First-principles data

At the r2SCAN meta-GGA level, Nb substituting for Cu in chalcopyrite CuAlSe2 (I-42d) (1 in 10) shows a calculated largest spacing between adjacent energy levels near the Fermi level of 0.527 eV and a calculated ε(lowest unoccupied) − ε(highest occupied) of 0.024 eV. When undoped CuAlSe2 (I-42d) is measured, the band gap is 2.61 eV (diffuse reflectance).
At the r2SCAN0 level, rhombohedral Cs2 Cu3 F12 Hf1 (#166) (remark: not the ground state; doubtful) shows a calculated largest spacing between adjacent energy levels near the Fermi level of 6.081 eV.
According to TASK, ruthenium at the tellurium position (Ru_Te) in beta-tellurium trioxide (site fraction 1/8) has a calculated largest spacing between adjacent energy levels near the Fermi level of 0.685 eV and a calculated ε(lowest unoccupied) − ε(highest occupied) of 0.043 eV. Experiment gives undoped TeO3 (R-3c) an optical gap of 3.1 eV (at an unstated temperature, by diffuse reflectance).
According to PBEsol+D3(BJ), monoclinic Ga4 O7 Sr1 (#15) has a calculated largest spacing between adjacent energy levels near the Fermi level of 2.604 eV and a calculated ε(lowest unoccupied) − ε(highest occupied) of 2.604 eV.
According to r2SCAN meta-GGA, a neutral native aluminum interstitial (Al_i) in monoclinic Al1 As4 Ga6 P3 (#8) (supercell of 42 atoms) (remark: doubtful: a label or description may not fit the structure that was computed) has a calculated largest spacing between adjacent energy levels near the Fermi level of 1.222 eV and a calculated ε(lowest unoccupied) − ε(highest occupied) of 0.000 eV.
According to r2SCAN+D3(BJ), ε-indium monoselenide has a calculated largest spacing between adjacent energy levels near the Fermi level of 0.831 eV and a calculated ε(lowest unoccupied) − ε(highest occupied) of 0.831 eV. Experimentally, it has a band gap of 1.31 eV (4 K, near-band-edge photoluminescence peak).
At the HSE06 hybrid DFT level, monoclinic ordered Sn1.5Si1.5N4 (#5) shows a calculated largest spacing between adjacent energy levels near the Fermi level of 2.669 eV and a calculated ε(lowest unoccupied) − ε(highest occupied) of 2.669 eV.
According to GAM, rhombohedral Ba1 Ni1 O8 Se2 (#148) has a calculated largest spacing between adjacent energy levels near the Fermi level of 1.363 eV and a calculated ε(lowest unoccupied) − ε(highest occupied) of 1.363 eV.